RbNaTlBi (space group R3m) / SCAN (remark: doubtful: it includes the strain energy of another functional's geometry) / formation enthalpy -0.4 eV per atom
Na2ThAs2 (space group P-3m1), (10-11)-oriented surface, 13.7 Å thick film / r2SCAN+SOC / electron affinity (EA) 4.2 eV
Sc6Sn2O (space group Fm-3m) / PBEsol / DOS within ~0.4 eV of E_F 1.127 states/eV per atom
BaCrO4 (barium chromate(VI)) (space group I41/a) / r²SCAN / formation enthalpy -2.5 eV per atom [experimental value: BaCrO4 (Pnma): formation enthalpy = -1446 kJ/mol (298 K)]
half-Heusler HfRuSb, (110)-oriented surface, 4.4 Å thick film / HISS / calculated bandgap energy 0.0 eV
α-zirconium chloronitride / rVV10 / atomic volume 20 Å³/atom [experimental value: ZrNCl (R-3m): volume = 17.29 Å³/atom (diffraction)]
KNiIrCl6 (space group P312), neutral Cl interstitial, 27-atom cell / r²SCAN / largest displacement of a host atom 0.267 Å
PtTe (space group R-3m), tungsten substitutional on platinum, sublattice concentration 1/14 / r2SCAN+rVV10 / DOS within ~0.4 eV of E_F 0.432 states/eV per atom
CuBS2 (space group I-42d), selenium substitutional on copper, sublattice concentration 1/8 / r2SCAN+rVV10 / net magnetic moment of the simulation cell (spin only) 1 μ_B / highest spin magnetic moment among all atomic sites 0.318 μ_B
Cd6S5Te (space group Cm), neutral sulfur vacancy (site 5 of 5), supercell size: 36 atoms / HSE06 / calculated maximum bandgap in the neighbourhood of the Fermi energy 1.730 eV / calculated energy separation between the highest filled and lowest empty states 1.730 eV
V3Ga2, (100) thin film, thickness ≈ 10 Å / HSE06 / calculated bandgap energy 0.0 eV
NbNiCuAl (space group F-43m), neutral Ni vacancy, 32-atom cell / HSE06 / DOS within ~0.4 eV of E_F 0.364 states/eV per atom